Calculations on ZnAlPSe [R3m, No. 160] with HSEsol yield a formation energy per atom of -0.77 eV/atom.
With HSE06, we obtain for BiAl(BO3)2 [R-3] a minimum vertical separation between the two lowest conduction bands near the CBM (HSE06, up to 5 eV) of 1.83 eV.
With Boltzmann equation in r2SCAN, we obtain for orthorhombic CaZrO<sub>3</sub> [Pnma, No. 62] a Wigner coherence term as a fraction of the total lattice thermal conductivity at 300 K (r2SCAN, Boltzmann transport) of 15.44 %, a lattice thermal conductivity anisotropy ratio κ<sub>max</sub>/κ<sub>min</sub> at 300 K (BTE, r2SCAN) of 1.17, a smallest principal value of the lattice thermal conductivity tensor at 300 K from the Boltzmann transport equation with r²SCAN of 3.96 W/(m K), a mean fractional phonon linewidth at T = 300 K from r²SCAN Boltzmann transport calculations of 2.85 % and a mean phonon thermal conductivity at 300 K calculated with the r2SCAN functional of 4.3 W/(m K). In the lab, it shows a thermal conductivity of 4.6 W/(m K) (commercial dielectric ceramic grade).
With r2SCAN, we obtain for CaZnAl<sub>3</sub> [I4mm, No. 107] a formation energy per atom of -0.32 eV/atom.
With r2SCANh, we obtain for Pb<sub>2</sub>SeS [R-3m, No. 166] a calculated E<sub>g</sub> (direct) of 1.01 eV, a ρ<sub>calc</sub> of 7.79 g cm⁻³ and an energy relative to competing phases of 4 meV atom⁻¹. Measurements on PbS0.5Se0.5 (alloy, Fm-3m) find a band gap of 0.33 eV (300 K).
Calculations on La<sub>3</sub>Sc<sub>2</sub>Ga<sub>3</sub>O<sub>12</sub> garnet with an independent-particle absorption spectrum (r2SCAN, shifted to HSE06's gap) yield a photon energy at α = 1 × 10⁴ cm⁻¹ of 5.08 eV, a long-wavelength birefringence in the independent-particle approximation of 0.000, a variation of the optical absorption onset with polarisation of 0.00 eV, a zero-frequency IPA refractive index n(0) of 1.93, a high-frequency dielectric constant ε<sub>∞</sub> in the independent-particle approximation of 3.74 and an abs. coeff. (589 nm) of 0.00 per μm.
Calculations on a (10-13) slab of BaGaGe [P6<sub>3</sub>/mmc, No. 194] with r2SCAN+rVV10 yield an E<sub>vac</sub> − E<sub>F</sub> of 3.13 eV.
With HSE06, we obtain for ErBi<sub>2</sub>O<sub>4</sub>I [P4/mmm, No. 123] (remark: 4f levels left out) a calculated E<sub>g</sub> of 2.33 eV.
Calculations on Zn3Se2S [Cc] with Boltzmann equation in r2SCAN yield a lattice thermal conductivity anisotropy ratio κ<sub>max</sub>/κ<sub>min</sub> at 300 K (BTE, r2SCAN) of 1.13, a smallest principal value of the lattice thermal conductivity tensor at 300 K from the Boltzmann transport equation with r²SCAN of 13.85 W/(m K), a mean fractional phonon linewidth at T = 300 K from r²SCAN Boltzmann transport calculations of 1.22 % and a lattice thermal conductivity (κ<sub>xx</sub> + κ<sub>yy</sub> + κ<sub>zz</sub>)/3 at 300 K (r2SCAN, BTE) of 14.68 W/(m K).
With r2SCAN, we obtain for PbSiO<sub>4</sub> [I-4, No. 82] a ρ<sub>calc</sub> of 4.63 g cm⁻³, an energy relative to competing phases of 223 meV atom⁻¹ and an E<sub>coh</sub> of 4.91 eV/atom.
Calculations on KNd<sub>3</sub>Te<sub>4</sub> [P6<sub>3</sub>/mmc, No. 194] with Meep, on r2SCAN+rVV10 yield a WGP extinction ratio at 193 nm of 22.6 dB and a wire grid polarizer transmission (193 nm) of 28 %.
Calculations on TiWTc2 [Fm-3m] with r2SCAN, for the best-conducting or the mean polarisation (remark: above a zero of ε1 at 0.87 eV that is too damped to count) yield a first plasmon energy E<sub>p</sub> (best-conducting or mean polarisation) of 10.88 eV.
With HSE06, we obtain for Sm<sub>2</sub>TlTe [Cmcm, No. 63] an average volume per atom of 30.1 Å^3/atom.
With HSE06, we obtain for barite-type PbCrO<sub>4</sub> a calculated E<sub>g</sub> (direct) of 2.96 eV. As measured, PbCrO4 (monazite, monoclinic P21/n, P21/c) has a band gap of 2.3 eV (optical absorption).
Calculations on Y2MnFeO6 [P21/c] with Boltzmann equation in r2SCAN+U yield a proportion of κ<sub>lat</sub> due to intermode phonon tunnelling at 300 K (Boltzmann transport, r²SCAN+U) of 14.93 % and an average frequency-normalised phonon broadening at 300 K from r2SCAN+U Boltzmann transport calculations of 2.88 %.
Calculations on PrThPd<sub>6</sub> [Fm-3m, No. 225] with r2SCAN yield a ρ<sub>calc</sub> of 11.46 g cm⁻³, an energy relative to competing phases of -7 meV atom⁻¹ and a DOS at the Fermi level of 0.14 per eV per atom.
Calculations on a (310) slab of Pd<sub>5</sub>Se<sub>2</sub> [C2/c, No. 15] with r2SCAN yield an E<sub>vac</sub> − E<sub>F</sub> of 5.06 eV.
Calculations on YPdGe2 [Immm] with r2SCAN yield a ρ<sub>calc</sub> of 7.33 g cm⁻³, an energy relative to competing phases of 6 meV atom⁻¹, an E<sub>coh</sub> of 4.79 eV/atom and a DOS at the Fermi level of 0.33 per eV per atom.
Calculations on Ca<sub>4</sub>PdO<sub>6</sub> [R-3c, No. 167] with HSE06 yield a calculated E<sub>g</sub> of 3.59 eV.
With r2SCAN, we obtain for BaLa2MnS5 [I4/mcm] an average volume per atom of 24.7 Å^3/atom. In experiments on BaLa2MnS5 (I4/mcm), the volume is 24.40 Å³/atom (diffraction).
Calculations on a (11-20) slab of CdInSbTe [R3m, No. 160] with r2SCAN+rVV10 yield a γ<sub>surf</sub> of 0.46 J/m².
Calculations on Zn<sub>2</sub>In<sub>2</sub>S<sub>5</sub> [R3m, No. 160] with r2SCAN+rVV10 yield a κ<sub>lat</sub> along the a axis at 300 K from the phonon Boltzmann equation in r2SCAN of 4.25 W/(m K), a κ<sub>ph</sub>(300 K) parallel to b from the Peierls–Boltzmann equation at the r²SCAN level of 4.25 W/(m K), a lattice thermal conductivity κ<sub>L</sub> in the c direction at 300 K from the phonon BTE with the r2SCAN functional of 1.88 W/(m K), a phonon MFP at 50% of cumulative κ<sub>L</sub> at 300 K from the Boltzmann transport equation with r2SCAN of 28.9 nm, a directionally averaged lattice thermal conductivity κ<sub>l</sub> at 300 K for a monoisotopic composition (Peierls–Boltzmann equation, r2SCAN) of 3.51 W/(m K) and a four-phonon scattering fraction for heat-carrying modes at 300 K from the Boltzmann transport equation with r2SCAN of 12.2 %.
Calculations on PbZn<sub>2</sub>SiN<sub>4</sub> [Pmn2<sub>1</sub>, No. 31] (temperature: 300, mass of: Pb, mass: 118.7) with Boltzmann equation in the hybrid HSE06, with Pb's mass set to 118.7 yield a wave-like tunneling fraction of κ<sub>L</sub> at 300 K from the HSE06 Boltzmann transport equation with one element's atomic mass altered of 0.49 %, a four-phonon scattering fraction for heat-carrying phonons at 300 K (BTE, HSE06, one element's mass changed) of 3.8 %, a median mean free path for heat conduction at 300 K from the phonon Boltzmann equation with HSE06 and a modified mass for one element of 392.7 nm, a HSE06 phonon BTE thermal conductivity in the a direction at 300 K with a modified mass for one atomic species of 33.82 W/(m K), a κ<sub>ph</sub>,b (300 K, HSE06 BTE, modified mass for one atomic species) of 26.64 W/(m K) and a lattice thermal conductivity along the c axis at 300 K (BTE, HSE06) with the atomic mass of one element altered of 34.00 W/(m K).
With HSE06, we obtain for wallisite TlPbCuAs2S5 a calculated E<sub>g</sub> of 2.20 eV.